Computed values

| compound | symmetry | system | method | volume [A^3/atom] | experiment |
|---|---|---|---|---|---|
| Ag2Au5Fe | I4/mmm | - | DFT (LDA) | 15.8 | - |
| MoCl3 (molybdenum trichloride) | Pm-3m | P = 1 GPa | DFT (r2SCAN) | 26.8 | MoCl3 (C2/c) at ambient pressure: volume 22.32 Å³/atom (diffraction) |
| Ag2BiCl6Tl | R-3 | - | hybrid DFT (HSE06) | 32.5 | - |
| Au2GaSn2 | Cmc21 | -2.4% uniaxial strain along [010] | HSE12s | 24.1 | - |
| UBi2O6 | P-3m1 | +1% biaxial strain in the (0001) plane | SevenNet-0+D3(BJ) (machine-learned potential) | 14.1 | - |
| Ta2Au | C2/m | - | DFT (r2SCAN) | 17.8 | - |
| CoMn4Ta5 | P4/mmm | P = 16 GPa | PET-OMat-S (machine-learned potential) | 13.5 | - |
| N3OSc2Ta | Immm | - | HISS | 12.4 | - |